compound & space group & case & functional & remark & result & lab value \\
\hline
ordered Hf$_{0.5}$Ti$_{0.5}$N & P-6m2 & -1% uniaxial strain along [1-100] & PBEsol & - & average strain perpendicular to the loading direction 0.215 % & - \\
W$_2$SnTaS$_8$ & Pmm2 & - & PBE+D3(BJ) & - & calculated band-gap energy 0.00 eV & - \\
KYAlTaO6 & P4mm & - & MACE-MPA-0 (machine-learned potential) & without LO-TO splitting & maximum zone-center phonon frequency (no LO-TO splitting) 779 1/cm & - \\
ordered Ge$_{0.25}$Si$_{0.75}$O$_2$ & C2/m & +1% biaxial strain in the (100) plane & PBEsol & - & atomic volume 8.3 Å^3/atom & - \\
ZnSiN$_2$ (zinc silicon nitride) & P-6m2 & at 2 GPa & rev-vdW-DF2 & - & a 3.170 Å; length of lattice vector c 5.389 Å; density 4.301 g/cm^3; average nearest-neighbor distance 1.830 Å; minimum distance from Si to its nearest neighbors 1.830 Å; largest Si–ligand distance in the first coordination shell 1.830 Å & - \\
MnCoOS & Cm & - & PBE & - & formation energy -0.75 eV atom⁻¹ & - \\
AuCu3-type Pd$_3$La & - & -1% biaxial strain in the (001) plane & PET-MAD-S 1.6 (machine-learned potential) & - & lowest optical phonon frequency at Γ (imaginary shown as negative) 93.27 1/cm & - \\
SbVSe$_4$ & P-6m2 & spins alternating (10-10) planes & LDA & - & atomic volume 21.6 Å^3/atom & - \\
NbW & Cmmm & at 9 GPa & PBE & - & largest Nb–ligand distance in the first coordination shell 2.779 Å; volumetric strain -3.498 % & - \\
FePt$_2$Co & I-4m2 & - & WC & doubtful: it includes the strain energy of another functional's geometry & formation energy -0.12 eV atom⁻¹ & - \\
GaInScN$_3$ & P3m1 & -2.4% biaxial strain in the (10-10) plane & PBE & doubtful & electron band mass 0.18 m_e & - \\
SnMgO$_2$ & P4mm & - & HSE06@PBE & - & calculated minimum direct band gap 2.926 eV & - \\
A-type lutetia & P-3m1 & +0.75% biaxial strain in the (0001) plane & PBE+D3 & - & atomic volume 12.9 Å^3/atom & unstrained Lu2O3 (I213): volume 13.94 Å³/atom (diffraction) \\
ScSrLi$_3$Te$_4$ & P-43m & - & SevenNet-0+D3(BJ) (machine-learned potential) & - & polycrystalline longitudinal sound velocity 3.146 km s⁻¹; S-wave velocity of the polycrystalline material 1.316 km s⁻¹; Debye temperature derived from elastic moduli 138.4 K & - \\
Fe$_2$BiTiO$_6$ & R3 & -3% biaxial strain in the (11-20) plane & PBEsol & - & atomic volume 10.9 Å^3/atom & - \\
GaInSe$_3$ & Cm & - & PBE & - & hole eff. mass (directional harmonic avg.) 0.664 m_e & - \\
Mo$_3$NbTaAg & Cmm2 & - & PBEsol & - & atomic volume 16.3 Å^3/atom & - \\
Cr$_2$SiO$_4$ (chromium(II) orthosilicate) & Fddd & - & PBE & - & a 5.744 Å; b lattice parameter 9.974 Å; length of lattice vector c 11.07 Å; density 4.108 g/cm^3; average nearest-neighbor distance 1.746 Å; minimum distance from Si to its nearest neighbors 1.648 Å & a = 5.7, b = 9.585, c = 11.165 Å (diffraction, on the paper's own axes) \\
RuTaO4 & Cmmm & - & MACE-MPA-0 (machine-learned potential) & - & incompressibility 200 GPa & - \\
CdSnO$_2$ & P4mm & - & r2SCAN & doubtful: the average over energy may be far from the value at the Fermi level itself, and can even change the other way & density of electronic states g(E) within roughly 0.4 eV on either side of the Fermi level 0.283 states/eV per atom & - \\
Lu5Ni2Bi & I4/mcm & - & PBE & - & formation energy -0.48 eV atom⁻¹ & - \\
Ti$_2$Ta$_3$C$_5$ & C2/m & - & PET-OMat-S (machine-learned potential) & - & Hill-averaged shear modulus G$_H$ 183.1 GPa; VRH Young's modulus 452.9 GPa; polycrystalline Poisson's ratio ν (Hill average) 0.237; polycrystalline longitudinal sound velocity 7.046 km s⁻¹; S-wave velocity of the polycrystalline material 4.139 km s⁻¹; Debye temperature derived from elastic moduli 616.9 K & - \\
ordered Ir$_2$Si$_{0.5}$Ge$_{0.5}$ & P-6m2 & - & PBE & - & density of electronic states g(E) within roughly 0.2 eV on either side of the Fermi level 0.481 states/eV per atom & - \\
Ti$_2$SnSr$_3$O$_9$ & P4/mmm & - & PBE+U & - & atomic volume 13.0 Å^3/atom & - \\
CoRuNbTi & P4mm & - & PET-OMat-S (machine-learned potential) & - & atomic volume 14.7 Å^3/atom & - \\
rock-salt scandium bismuthide & Fm-3m & - & PET-OMat-S (machine-learned potential) & - & incompressibility 57 GPa & - \\
Ni$_2$PI & Pmn2$_1$ & - & SevenNet-l3i5 (machine-learned potential) & - & atomic volume 18.2 Å^3/atom & - \\
AgCuAu$_2$Na$_{12}$O$_8$ & Amm2 & - & PET-OMat-S (machine-learned potential) & - & atomic volume 18.3 Å^3/atom & - \\
CdCaCl$_4$ & P2/m & - & PBE+D4 & - & Hill-averaged shear modulus G$_H$ 9.76 GPa; VRH Young's modulus 25.12 GPa; polycrystalline Poisson's ratio ν (Hill average) 0.287 & - \\
ordered Sn$_{0.25}$Si$_{0.75}$O$_2$ & C2 & -1.2% biaxial strain in the (001) plane & PBEsol & - & atomic volume 15.3 Å^3/atom & - \\
ZnMg$_6$O$_7$ & R-3m & -1.6% uniaxial strain along [0001] & PBE+D3(BJ) & - & calculated minimum direct band gap 3.342 eV & - \\
ReZrS$_4$ & P-6m2 & on the lattice of MoReS4 & PBE+D3(BJ) & - & average nearest-neighbor distance 2.443 Å; average Zr-site bond length (6 nearest neighbors) 2.490 Å & - \\